Computed values

Formula	Symmetry	Case	Method	Remark	Result	measured
B2 InRh	-	-	DFT-PBE	-	bulk modulus B 151 GPa	-
CdI2-type magnesium iodide	-	-	DFT (LDA)	-	shear modulus (VRH average) 11.80 GPa; VRH Young's modulus 29.64 GPa; second-order elastic constant C11 53.03 GPa; second-order elastic constant C12 15.18 GPa; second-order elastic constant C13 8.63 GPa	-
CuFeP	P-62m	at 2 GPa	DFT-PBE	-	net magnetic moment μ 0.6 Bohr magnetons per atom	-
MnPtNi6	Fm-3m	-	DFT-PBE	-	net magnetic moment μ 0.9 Bohr magnetons per atom	-
rock-salt NbC	Fm-3m	-2.4% biaxial strain in the (001) plane	DFT-PBEsol	-	calculated VBM–CBM gap 0.0 eV	unstrained NbC (NaCl type, Fm-3m): band gap 0 eV (a metal, no gap)
orthorhombic niobium tungsten molybdenum selenide (NbW2MoSe8)	Pmm2	uniaxial strain ∥ [001]: +2%, transverse dimensions constant	DFT (LDA)	doubtful: the average over energy may be far from the value at the Fermi level itself, and can even change the other way	N(E) within ~0.4 eV of EF 0.269 states/eV per atom	-
orthorhombic barium fluoride	Pnma	lattice fixed to that of PbF2	DFT-PBE	-	calculated minimum direct band gap 7.241 eV	unstrained BaF2 (Fm-3m): smallest direct gap 11.0 eV (far-UV reflectance)
CaGa2P2	P63/mmc	at 1 GPa	HSE06@PBE	-	calculated minimum direct band gap 1.453 eV	-
orthorhombic intermetallic WMo	Imma	initialized in the C2/m phase	DFT (LDA)	-	N(E) within ~0.2 eV of EF 0.540 states/eV per atom	-
monoclinic GaInO3	C2/m	-	DFT-PBE	-	unit cell dimension a 11.37 Å; b-axis length 3.197 Å; lattice constant c 6.873 Å; mass per unit volume 6.398 g cm⁻³; avg. NN distance rNN 1.994 Å; angle between the a and c axes of the conventional cell 104.8 degrees	-
4H-germanium	-	ε_biax = +2.25% in the (10-10) plane, all other strains zero	Tersoff (force field)	-	minimum optical phonon frequency ω_min at the Γ point (imaginary modes negative) 74.32 cm⁻¹	-
cubic intermetallic V6CoNi	Pm-3	uniaxial strain ∥ [001]: +3%, transverse dimensions constant	DFT-PBE	-	N(E) within ~0.2 eV of EF 1.069 states/eV per atom	-
rhombohedral scandium aluminum nitride (Sc3AlN4)	R-3m	-	MACE-MPA-0 (machine-learned potential)	-	mean atomic volume 11 Å^3/atom	-
YInGa2O6	P-3m1	-	LAK	-	effective mass of electrons 0.34 m0	-
trigonal potassium praseodymium hydride (KPrH2)	P-3m1	at 1.5 GPa	DFT-r2SCAN	doubtful	mean atomic volume 18 Å^3/atom	-
tetragonal lanthanum ruthenium germanide (LaRu2Ge2)	I4/mmm	-	DFT-PBE	-	mean atomic volume 19 Å^3/atom	-
cubic AlGe2TaO6	Fm-3m	at 8 GPa	DFT (LDA)	-	calculated VBM–CBM gap 2.0 eV	-
rhombohedral indium gallium aluminum selenide (InGaAl2Se6)	R3	-	LAK	-	mean atomic volume 23 Å^3/atom	-
tetragonal HZO	I-4m2	-	PET-OMat-S (machine-learned potential)	-	bulk modulus B 179 GPa	-
cubic cobalt monosilicide	Fm-3m	-	SCAN	-	N(E) within ~0.2 eV of EF 0.627 states/eV per atom; Fermi velocity averaged over the Fermi surface 5.110 10⁵ m/s	-
CaCu5-type Cu5Sr	-	ε_biax = +3% in the (0001) plane	PET-OMat-S (machine-learned potential)	-	mean atomic volume 17 Å^3/atom	unstrained Cu5Sr (P6/mmm): volume 16.21 Å³/atom (diffraction)
rhombohedral PdCoSi2Ge2	R-3m	-	PET-OMat-S (machine-learned potential)	without LO-TO splitting	top zone-centre optical mode 317 cm⁻¹	-
hexagonal MnNBr	P-6m2	-	rVV10	not the ground state	unit cell dimension a 3.541 Å; lattice constant c 10.44 Å; mass per unit volume 4.360 g cm⁻³; avg. NN distance rNN 2.131 Å; shortest Mn–neighbor distance in the first coordination shell 2.145 Å; maximum distance from Mn to its first-shell neighbors 2.681 Å	-
NdGeSi	Imma	-1.5% biaxial strain in the (001) plane	PET-OMat-S (machine-learned potential)	doubtful: it relaxed to a cell whose proportions differ from the given one's by over 8%	mean atomic volume 22 Å^3/atom	-